Computed values

Sc2C (P-3m1) / OFR2 / N(E) within ~0.2 eV of E<sub>F</sub>: 0.807 states/eV per atom / mean Fermi velocity ⟨v<sub>F</sub>⟩: 2.120 10⁵ m/s
Ru<sub>2</sub>CoPt<sub>4</sub>Al (#123) / PBEsol (remark: not the ground state) / N(E) within ~0.2 eV of E<sub>F</sub>: 1.073 states/eV per atom / DOS spin polarization near E<sub>F</sub>: -14.36 % / isotropic shear modulus μ (Hill approximation): 122.9 GPa / VRH-averaged elastic modulus E: 319.6 GPa / c<sub>11</sub>: 378.4 GPa / c<sub>12</sub>: 235.2 GPa
CsGeO6Cl (P312), -1.6% uniaxial strain along [11-20] / mBEEF / electron effective mass m*: 0.76 mₑ
TiZnSn (#194), fixed TiZnAl cell / r²SCAN / N(E) within ~0.2 eV of E<sub>F</sub>: 0.981 states/eV per atom / c<sub>11</sub>: 208.3 GPa / c<sub>12</sub>: 272.3 GPa / c<sub>13</sub>: 149.5 GPa / c<sub>33</sub>: 213.1 GPa / c<sub>44</sub>: 90.20 GPa
PtAgCuAl (Pmmm), -0.8% biaxial strain in the (001) plane / r²SCAN / N(E) within ~0.2 eV of E<sub>F</sub>: 0.335 states/eV per atom / mean Fermi velocity ⟨v<sub>F</sub>⟩: 7.897 10⁵ m/s / strain energy: 1.513 meV atom⁻¹ / average in-plane stress (σ<sub>xx</sub> + σ<sub>yy</sub>)/2 (tensile > 0): -2.132 GPa
TaNiCo<sub>4</sub> (#216) / PBEsol+SOC / N(E) within ~0.2 eV of E<sub>F</sub>: 1.726 states/eV per atom / largest on-site spin moment: 0.948 Bohr magnetons / maximum absolute site-resolved orbital moment m<sub>orb</sub>: 0.068 Bohr magnetons
Ti<sub>2</sub>Ni (#140) / r²SCAN / N(E) within ~0.2 eV of E<sub>F</sub>: 1.349 states/eV per atom / c<sub>11</sub>: 170.2 GPa / c<sub>12</sub>: 182.6 GPa / c<sub>13</sub>: 101.2 GPa / c<sub>33</sub>: 228.8 GPa / c<sub>44</sub>: 7.27 GPa
C4HN5 (P21/c), +1% uniaxial strain along [100] / rVV10 / electron effective mass m*: 2.56 mₑ
CaZn<sub>2</sub>Bi<sub>2</sub> (#164) / r²SCAN (remark: doubtful: the cell is unstable against strain in DFT) / c<sub>11</sub>: 81.43 GPa / c<sub>12</sub>: 30.86 GPa / c<sub>13</sub>: 24.01 GPa / c<sub>33</sub>: 71.31 GPa / c<sub>44</sub>: 0.05 GPa
Cr2Ir (Fd-3m) / LDA (VWN) / N(E) within ~0.2 eV of E<sub>F</sub>: 0.771 states/eV per atom
Hf<sub>3</sub>Co<sub>6</sub>B<sub>3</sub>Si<sub>2</sub>Ge (#42), under biaxial strain of -0.75% in the (001) plane / r²SCAN / lattice parameter along the a axis: 5.041 Å / unit-cell parameter b: 15.13 Å / c-axis length: 9.099 Å / crystallographic density D<sub>x</sub>: 10.05 g/cc / average nearest-neighbour interatomic distance: 2.202 Å / minimum first-shell distance around Hf: 2.675 Å
ordered SrMg<sub>0.5</sub>Cd<sub>1.5</sub> (#8), fixed Sr<sub>2</sub>MgAl<sub>3</sub> cell / r²SCAN / average nearest-neighbour interatomic distance: 3.010 Å / ⟨d⟩ from the Cd site to its 4 NNs: 2.884 Å
LuAu<sub>2</sub> (#191), uniaxially strained by +3.6% along [0001] / OFR2 / cell volume per atom: 20.5 Å³ per atom
MgInAsSe (#160) / LDA / orientationally averaged effective hole mass (harmonic average): 0.111 mₑ
Mg<sub>4</sub>TiSnO<sub>8</sub> (#2), under biaxial strain of -0.5% in the (001) plane / rigid-ion Morse (force field) / strain energy: 0.468 meV atom⁻¹ / average in-plane stress (σ<sub>xx</sub> + σ<sub>yy</sub>)/2 (tensile > 0): -1.213 GPa
A-La<sub>2</sub>O<sub>3</sub>, +4.5% shear deformation between [1-100] and [0001] / HSE06 / average nearest-neighbour interatomic distance: 2.423 Å / minimum first-shell distance around O: 2.358 Å / d<sub>max</sub> from O to its first coordination shell: 2.813 Å
BaCd<sub>3</sub>O<sub>4</sub> (#65) / r²SCAN / crystallographic density D<sub>x</sub>: 6.208 g/cc / average nearest-neighbour interatomic distance: 2.295 Å / lattice parameter along the a axis: 6.245 Å / unit-cell parameter b: 12.49 Å / c-axis length: 3.693 Å / ⟨d⟩ from the Cd site to its 4 NNs: 2.223 Å
Ca<sub>2</sub>LaIr (#63) / HSE06 / calculated band-gap energy: 0.00 eV
AgMgPS<sub>2</sub>O<sub>2</sub> (#5) / SG4 (remark: without LO-TO splitting) / highest phonon wavenumber at q = 0 (without LO–TO splitting): 1028 cm⁻¹
AgNiI<sub>4</sub> (#5) / PBEsol / ΔE<sub>f</sub>: -0.25 eV per atom
RbYIn2Br6 (R3), on the lattice of RbYIn2Cl6 / HSE06 / calculated smallest direct gap: 3.737 eV / orientationally averaged effective hole mass (harmonic average): 1.049 mₑ
FeRh4ZnIn2 (P4/mmm) / PBEsol / magnetic moment per atom: 0.55 μ_B/atom
BaPt<sub>2</sub>As (#122) / PBEsol / cell volume per atom: 27.0 Å³ per atom
zinc blende ZnPo / PBEsol / cell volume per atom: 31.0 Å³ per atom [experimental value: volume = 31.39 Å³/atom (diffraction)]